Computed values

## Li₂CdZnF₆ in R3, rhombohedral, under uniaxial strain of +0.8% in the [112̄0] direction
WC results
calculated smallest direct gap: 4.019 eV

## Ta3NbO10 in Pmm2, +1.5% biaxial strain in the (001) plane
GLLB-SC results
calculated smallest direct gap: 4.388 eV

## HfSnGe₂O₈ in Cmm2, orthorhombic, (001) plane strained biaxially by +1.5%
HSE06@PBE results
calculated smallest direct gap: 3.436 eV

## InGaAlAs₃ in Cm, monoclinic
HSE06@PBE results
calculated smallest direct gap: 1.280 eV

## GaAlO₃ in R3̄c, rhombohedral
HSE06@PBE results
calculated smallest direct gap: 4.763 eV
lab value: GaAlO3 (alloy, R-3c): band gap = 6.45 eV (film, XPS energy-loss onset)

## Pb3ZrTi2O9 in Pm
RPBE results
calculated smallest direct gap: 2.394 eV

## SnO, sheet, +3% uniaxial strain along a shortest lattice vector, other dimensions held
LDA results
calculated smallest direct gap: 2.832 eV

## YAlBN₃ in P3m1, trigonal
LDA results
calculated smallest direct gap: 1.981 eV

## rock-salt LiCl in Fm-3m, +1% biaxial strain in the (111) plane
GW (G0W0@LDA) results
calculated smallest direct gap: 9.071 eV
lab value: unstrained LiCl (rock-salt, Fm-3m): band gap = 9.5 eV (approximate)

## GeSiO₄ in Cm, monoclinic
PBEsol results
calculated smallest direct gap: 4.293 eV

## AlBN₂ in P3m1, trigonal
HSE03 results
calculated smallest direct gap: 6.083 eV

## GeSn₅N₈ in F4̄3m, cubic, under uniaxial strain of +1.5% in the [001] direction
HSE06@PBE results
calculated smallest direct gap: 1.338 eV

## In₂HfGeO₇ in Cm, monoclinic
LAK results
calculated smallest direct gap: 3.269 eV

## Y₂Si₂O₇ in P2₁/m, monoclinic
HSE06@PBE results
calculated smallest direct gap: 7.179 eV

## Ba₄Zr₂SnPbO₁₂ in I4/mmm, tetragonal, [110]–[001] shear strain: +3.38%
HSEsol results
calculated smallest direct gap: 2.640 eV

## MgZnO₂ in P3m1, trigonal, (0001) plane strained biaxially by +3%, remaining dimensions unchanged
GW (G0W0@PBE) results
calculated smallest direct gap: 3.165 eV
lab value: MgZnO2 (alloy, P63mc): band gap = 4.5 eV (film)

## NaBH8O7 in P-1
PBE+D3(BJ) results
calculated smallest direct gap: 3.999 eV

## CuAu-ordered GaAlN₂, (001) plane strained biaxially by +2%, remaining dimensions unchanged
HSE06@PBE results
calculated smallest direct gap: 3.629 eV

## NaInClI in R3m, rhombohedral, under 2 GPa
LAK results
calculated smallest direct gap: 3.115 eV

## GaAl5N3P3 in Cm, +1% biaxial strain in the (001) plane
PBE0@PBE results
calculated smallest direct gap: 1.774 eV

## TiAsCl in P3m1, trigonal, (0001) plane strained biaxially by +1%
GW (G0W0@PBEsol) results
calculated smallest direct gap: 1.346 eV

## CdZn₃S₃Se in R3m, rhombohedral, (0001) plane strained biaxially by +3%
GW (G0W0@PBE) results
calculated smallest direct gap: 2.094 eV

## K₂HfF₆ in C2/c, monoclinic, (001) plane strained biaxially by +2%
HSE06@PBE results
calculated smallest direct gap: 9.450 eV

## Mg3SeTe2 in C2/m
PBEsol results
calculated smallest direct gap: 0.558 eV